First-principles data

Crystal	Space group	System	Method	Remark	Highest Γ-point phonon frequency [cm⁻¹]	experimental value
rhombohedral barium metatitanate	R3m	-	DFT (PBEsol)	without LO-TO splitting	513	highest zone-centre phonon = 522 cm⁻¹ (single crystal, Raman scattering)
rutile SnO2	P42/mnm	-3.6% biaxial strain in the (100) plane	r2SCAN meta-GGA	without LO-TO splitting	783	unstrained SnO2 (rutile, P42/mnm): highest zone-centre phonon = 779.5 cm⁻¹ (powder, 80 K, Raman spectroscopy)
Hg₃SeTe₂	I4̄m2	-	DFT (PBEsol)	without LO-TO splitting	148	-
In₆ZrMg	P4/mmm	-	DFT (PBEsol)	without LO-TO splitting	182	-
AlIn₄As₄Sb	R3m	-	r2SCAN meta-GGA	without LO-TO splitting	357	-
NiIr₂W	P4/mmm	-	DFT-LDA	without LO-TO splitting	210	-
Li₅LuF₈	I4̄m2	-	SevenNet-l3i5 (machine-learned potential)	without LO-TO splitting	533	-
Ta2VB4	Immm	-	SevenNet-l3i5 (machine-learned potential)	without LO-TO splitting	939	-
NbWS₂Se₂	P6̄m2	-	HSE06+D3(BJ)	without LO-TO splitting	440	-
Nb₃Si₅As	C2	-	PET-OMat-S (machine-learned potential)	without LO-TO splitting	380	-
InAlS3	R32	-	DFT (PBEsol)	without LO-TO splitting	369	-
HgCd₃Se₄	R3m	-	SevenNet-0 (machine-learned potential)	without LO-TO splitting	176	-
Au₆PdCd	I4/mmm	-	r2SCAN meta-GGA	without LO-TO splitting	155	-
MgNa₂Cl₄	Cmmm	-	r2SCAN meta-GGA	without LO-TO splitting	304	-
ZnCdSi₂SbP₃	P1	-	HSE06 hybrid DFT	without LO-TO splitting	480	-
Cu2ZnGeS2Te2	Fmm2	at 4 GPa	DFT (PBEsol)	without LO-TO splitting	332	-